Calculated properties

- Si3GeS4Se4 (Imm2): r2SCAN+D3(BJ) mean atomic volume 25 Å³/atom
- ZnGa2SeSTe2 (P1), -2% biaxial strain in the (100) plane: r²SCAN mean atomic volume 26 Å³/atom
- Sr6Bi3IBr2 (C2/m): GGA-PBEsol mean atomic volume 37 Å³/atom
- rock salt InAs (Fm-3m), +1% biaxial strain in the (001) plane: HISS mean atomic volume 23 Å³/atom; vs expt.: unstrained InAs (F-43m): volume = 27.79 Å³/atom (diffraction)
- Te2Se (R3m), at 1 GPa: rev-vdW-DF2 mean atomic volume 30 Å³/atom
- CaAgPO4 (I-4): B1WC mean atomic volume 16 Å³/atom
- KN3 (R-3m): rMS-RPBEl mean atomic volume 23 Å³/atom; vs expt.: KN3 (I4/mcm): volume = 16.62 Å³/atom (diffraction)
- TiHf4 (R-3m): GGA-PBEsol mean atomic volume 20 Å³/atom
- ScPdSi (P63/mmc): N12 mean atomic volume 16 Å³/atom
- RbPN2 (Fd-3m): HSE mean atomic volume 13 Å³/atom
- CaIrCoSi2 (I-4m2): r²SCAN mean atomic volume 16 Å³/atom
- KCa4Sb3 (P4/mmm): MACE-MPA-0 (machine-learned potential) mean atomic volume 38 Å³/atom